Simulation summary

At the PBEsol level, the (11-20) facet of SnSi5 (#156) (6.0 Å film, hydrogen-capped) shows a calculated band gap of 1.38 eV. At the RPBE level, N incorporated on the O sublattice (site 4 of 4) in Nb2YLaO8 (#5) (1 in 16) shows a calculated widest gap near the Fermi level of 2.455 eV and a calculated gap between filled and empty levels of 0.812 eV. At the r²SCAN+D3(BJ) level, a sheet of GeSSe (P3m1) (2 layers) shows an ionization potential of 6.03 eV. At the PBE level, Ga5Pd (#140) (remark: doubtful) shows a density of states within about 0.4 eV of the Fermi level of 0.242 states/eV per atom. At the PBE level, a neutral Al vacancy defect (site 1 of 6) in Al3PAs2 (#156) (36-atom cell) shows a mean outward shift of the defect site's first shell of neighbours of -0.014 Å and a largest shift of a host atom of 0.238 Å. At the r²SCAN+D3(BJ) level, MoW3SSe7 (#156) shows a lattice constant a of 3.282 Å and a lattice constant c of 25.95 Å. At the r²SCAN level, the (10-10) facet of InSc2N3 (#164) (11.3 Å film) shows a calculated band gap of 0.45 eV. At the PBEsol level, the (11-20) facet of NiCoSbI (#156) (7.8 Å film) shows a work function of 4.40 eV. According to HSE06, NiAs-type CrTe (#194) has a magnetic moment of 1.99 μB/atom. As measured, it has a saturation moment per atom of 1.2 μB. At the PBE level, Zn incorporated on the Al sublattice in AlGaYN3 (#8) (1 in 6) shows a lattice constant a of 5.884 Å, a lattice constant b of 10.32 Å, a lattice constant c of 5.215 Å, a mean distance from the doped site to its 4 nearest neighbours of 2.047 Å and a change in volume per atom of 0.831 %. According to PBE, Fe6As2P (#174) has a formation energy of -0.20 eV/atom. At the MACE-MPA-0 (machine-learned potential) level, vanadium incorporated on the Ta sublattice in a sheet of WTaSe4 (1 in 6) shows a substitution energy of 0.50 eV. At the MACE-MPA-0 (machine-learned potential) level, TaScO4 (#4) shows a volume of 11.2 Å³/atom. At the LDA level, a (100)-oriented film of SrSi (about 9 Å thick, with Sc for the outermost Sr) shows a density of states within about 0.2 eV of the Fermi level of 1.134 states/eV per atom. At the optB86b-vdW level, the (110) facet of B2 AlNi (#221) (4.0 Å film) (remark: doubtful: it includes the strain energy of another functional's geometry) shows a surface energy of 1.89 J/m2. According to HSEsol, a 2D slab of BN has an electron affinity of 0.92 eV. According to PBE+D3(BJ), WSTe (#164) (remark: doubtful: the gap is so narrow that the bands may be inverted) has a hole mass (harmonic mean over directions) of 0.677 m_e. At the WC level, the (111) surface of diamond-cubic Ge (Fd-3m) (9.8 Å film, hydrogen-capped) shows an ionization potential of 4.45 eV. At the SevenNet-l3i5 (machine-learned potential) level, GdKOSe (#160) shows a bulk modulus of 44 GPa. At the PBE level, Na incorporated on the Mg sublattice in layered perovskite MgRb2F4 (1 in 5) (remark: doubtful: it includes the strain energy of another functional's geometry) shows a substitution energy of 5.34 eV. According to PBEsol, CdO (Fm-3m) has a density of states within about 0.2 eV of the Fermi level of 0.238 states/eV per atom and a mean Fermi velocity of 2.279 10⁵ m/s. According to PET-OMAD-S+D3(BJ) (machine-learned potential), Bi2Te3 (#166) has a volume of 31.6 Å³/atom. Experimentally, it has a volume of 33.95 Å³/atom (diffraction). According to LDA, the (0001) facet of CuAl2 (#164) (6.2 Å film) (remark: doubtful: it includes the strain energy of another functional's geometry) has a surface energy of 1.41 J/m2. At the SevenNet-l3i5+D3(BJ) (machine-learned potential) level, ordered Cd0.25Zn0.75O (#156) shows a volume of 13.2 Å³/atom. According to rVV10, V substituting for Ti in TiMoTe4 (P-6m2) (11.1% V) has a density of states within about 0.4 eV of the Fermi level of 0.415 states/eV per atom, a spin polarisation near the Fermi level of 12.38 %, a net spin moment of the cell of 2.146 μB and a largest spin moment on one atom of 1.224 μB. At the PBEsol level, GaAlLu2B8 (#38) shows a formation energy of -0.42 eV/atom. According to PBE, a neutral O vacancy defect in scheelite VLuO4 (24-atom cell, from the pure elements) has a formation energy of 5.02 eV. According to r²SCAN, the (010) facet of CuLi2O2 (#71) (5.6 Å film) has a largest spin moment on one atom of 0.611 μB. At the rSCAN level, the (10-10) facet of Al3Pt2 (#164) (7.3 Å film) (remark: doubtful: it includes the strain energy of another functional's geometry) shows a surface energy of 1.95 J/m2. According to r²SCAN+rVV10, a sheet of Mg4H2O5 (P-3m1) (1 layer) has an ionization potential of 3.89 eV. According to LAK, a neutral Ge-on-Si antisite (next to 3 Ge, 2 Si and 5 W) in W2GeSi3 (Amm2) (36-atom cell, from the pure elements) (remark: doubtful: it includes the strain energy of another functional's geometry) has a formation energy of 0.70 eV. At the mBJ level, GaInScN3 (#8) shows a hole mass (harmonic mean over directions) of 0.764 m_e.